[r²SCAN] Cu4PtTi in No. 216, +3% shear strain between [110] and [001]: lowest ω_opt(Γ) (< 0 if imaginary) = 73.64 cm^-1
[GAM] 4H-Au in No. 194, started as P63/mmc: volume = 18.9 Å3/atom; vs observed: Au (Fm-3m): volume = 16.96 Å³/atom (diffraction)
[HSEsol] Ni2TaTi3 in No. 42: volume = 14.3 Å3/atom
[LDA] BaSrIn2O6 in Fm-3m: enthalpy of formation = -2.04 eV atom⁻¹
[MACE-MPA-0 (machine-learned potential)] CoF6In in No. 148: G_Hill = 26.65 GPa, Young's modulus (Voigt–Reuss–Hill average) = 55.01 GPa, c11 = 48.22 GPa, c12 = -13.90 GPa, c13 = 13.85 GPa, c33 = 75.83 GPa
[r²SCAN] CN2Si in No. 31, +1% biaxial strain in the (001) plane: static dielectric constant κ = 7.9
[HSE06] Sr2AlO4 in I4/mmm: enthalpy of formation = -2.60 eV atom⁻¹
[MACE-MPA-0 (machine-learned potential)] Y2Ru3Cu in R-3m: volume = 17.8 Å3/atom
[r²SCAN+D3(BJ)] K2O3Se in No. 164: average electronic part of the relative permittivity = 2.533, directionally averaged long-wavelength refractive index = 1.592, birefringence (ne − no) = -0.055
[G0W0+BSE] AlTaO4 in F-43m: lowest direct exciton binding energy = 2.163 eV, lowest bright exciton energy = 5.983 eV, real part of the complex refractive index at 589 nm with excitonic effects = 1.549
[LDA] As2SrZn2 in No. 164: volume = 21.0 Å3/atom
[r²SCAN] AlAsIn3Sb3 in No. 8, -1.5% uniaxial strain along [100], other dimensions held: total energy per atom referenced to zero strain = 2.042 meV/atom, uniaxial tensile stress (negative in compression) = -1.393 GPa
[r²SCAN] Be2Se3Zn in No. 9: cell parameter a = 6.516 Å, b lattice parameter = 11.32 Å, lattice constant c = 6.504 Å, mass per unit volume = 4.693 g/cm³, ⟨dNN⟩ = 2.265 Å, lattice angle β of the conventional cell = 109.1 deg
[PET-OMat-S (machine-learned potential)] AlAs3In3Sb in No. 25: enthalpy of formation = -0.23 eV atom⁻¹
[PET-OMAD-S (machine-learned potential)] Al4As4In3P3 in No. 160: c44 = 27.52 GPa, isotropic Poisson ratio (VRH) = 0.294, Vickers hardness HV from an empirical formula = 4.787 GPa, vL (polycrystal) = 5.088 km/s, aggregate shear-wave velocity VS = 2.750 km/s, elastic Debye temperature θD = 317.2 K
[PBEsol] Al5As2P3 in No. 5: static dielectric constant κ = 10.9